GFN1-xTB (tight binding) run on SnSi11 [Cm], [001] axis strained uniaxially by -0.75% finished: mean atomic volume = 22.6 Å³/atom
MACE-MPA-0 (machine-learned potential) run on TiHfCN [Pm], -0.8% uniaxial strain along [001] finished: strain energy = 1.022 meV/atom, uniaxial tensile stress (negative in compression) = -3.732 GPa
r2SCAN run on HfCoNiSi2 [Cmme] finished: heat of formation = -0.74 eV per atom
PBE run on LaV12B6 [R-3m] finished: largest local spin magnetic moment μ_spin = 0.000 μB
PET-OMat-S (machine-learned potential) run on CuPt-ordered InGaSb2 [R3m], (0001) biaxial strain, ε = -1% finished: mean atomic volume = 32.8 Å³/atom
WC run on AuCuSnBi [P3m1] finished: D(E) averaged from about 0.2 eV below to about 0.2 eV above E_F = 0.446 states/eV per atom, ⟨v_F⟩ = 8.074 10⁵ m/s
PBE run on NbNO [I4_1md], [110] axis strained uniaxially by +1% finished: theoretical energy band gap = 1.13 eV; vs lab value: NbNO (P21/c): band gap = 2.1 eV (film)
PBEsol run on Cu2MnGaTe4 [I-4] finished: magnetization M = 0.50 μB per atom
RPBE run on tin telluride, two-dimensional crystal, in-plane uniaxial ε = -1.5%, ⊥ shortest lattice translation (remark: doubtful: the k-points may have missed a band edge, or a crossing of bands) finished: theoretical direct band gap = 0.690 eV
r2SCAN run on ZrTaMoSi6 [P2] finished: mean atomic volume = 14.7 Å³/atom
PBE run on KRbSeBr6 [P4_2/mmc] finished: electron effective mass = 0.41 m₀
PET-OMat-S (machine-learned potential) run on TiNbCo4 [Pmma], (010) biaxial strain, ε = +0.8% finished: strain energy = 1.833 meV/atom, average of the two in-plane principal stresses (tension taken as positive) = 2.893 GPa